| Crystal | Symmetry | System | expt. | Method | Result |
|---|---|---|---|---|---|
| ReUB$_3$ | P6$_3$/mmc, No. 194 | +2.4% biaxial strain in the (0001) plane | unstrained ReUB3 (P63/mmc): volume = 11.40 Å³/atom (diffraction) | DFT-PBEsol | mean atomic volume 11.5 A^3/atom |
| CuIr$_3$Zr$_2$Si$_4$ | P-4m2, No. 115 | - | - | DFT-PBEsol | E$_f$ -0.82 eV atom⁻¹ |
| NbRu8 | I4/mmm | - | - | DFT-PBEsol | reflectivity R(λ = 589 nm) 67.94 %; real part of the complex refractive index at 589 nm 3.656; absorption index k at 589 nm 4.893; real part of the complex refractive index at 193 nm 0.797; absorption index k at 193 nm 2.546 |
| GaMnNi$_2$ | Fm-3m, No. 225 | - | - | DFT-PBEsol | mean atomic volume 11.6 A^3/atom |
| ordered Si$_{0.5}$Ge$_{0.5}$ | P-4m2, No. 115 | - | - | GFN1-xTB (tight binding) | bulk modulus K 77 GPa |
| ZrBiLaPbO$_6$ | R3, No. 146 | - | - | vdW-DF2 | harmonic mean of the directional hole effective masses 2.557 mₑ; median optical transition energy 5.694 eV |
| AlCo$_3$Nb$_2$ | P4/mmm, No. 123 | +3% biaxial strain in the (110) plane | - | OFR2 | density of electronic states g(E) within roughly 0.2 eV on either side of the Fermi level 0.881 states/eV per atom |
| Co4AuGa5 | P4/mmm | - | - | SevenNet-l3i5 (machine-learned potential) | stiffness matrix element C11 190.5 GPa; stiffness matrix element C12 129.8 GPa; stiffness matrix element C13 134.6 GPa; stiffness matrix element C33 183.7 GPa; stiffness matrix element C44 -124.6 GPa |
| ordered Hg$_{0.2}$Mg$_{0.8}$O | I4/mmm, No. 139 | - | - | DFT-r2SCAN | crystal density 5.832 g/cc; average nearest-neighbour interatomic distance 2.077 Å; lattice constant a 3.101 Å; cell parameter along the c axis 22.38 Å; ⟨d$_{NN}$⟩ (Hg site, 6-fold coordination) 2.306 Å |
| Cu3Pd3In2SnSb | Pm | +0.5% biaxial strain in the (001) plane | - | SevenNet-0 (machine-learned potential) | mean atomic volume 18.4 A^3/atom |
| MnFeGe2 | P4/mmm | on the lattice of MnFeSi2 | - | OFR2 | density of electronic states g(E) within roughly 0.2 eV on either side of the Fermi level 0.650 states/eV per atom; average electron speed at the Fermi level 3.427 10⁵ m/s; spin polarisation in the vicinity of the Fermi level -44.54 %; largest atomic spin magnetic moment 0.548 μ_B |
| Pd$_6$CrW | Pmm2, No. 25 | - | - | DFT-PBEsol | net magnetic moment μ 0.00 μ_B/atom |
| WPd7 | I4/mmm | - | - | GFN1-xTB (tight binding) | mean atomic volume 15.8 A^3/atom |
| Sc$_2$Sb$_4$O$_8$BrCl | I4/mmm, No. 139 | - | - | TASK | m$_e$* 0.30 mₑ |
| C$_2$HCl$_5$ | Pnma, No. 62 | at 1 GPa | - | r2SCAN+D4 | calculated smallest valence-to-conduction band gap at the same k-point 4.769 eV |
| Pb$_2$Fe$_5$Ge | I4/mmm, No. 139 | - | - | rMS-RPBEl | net magnetic moment μ 1.37 μ_B/atom |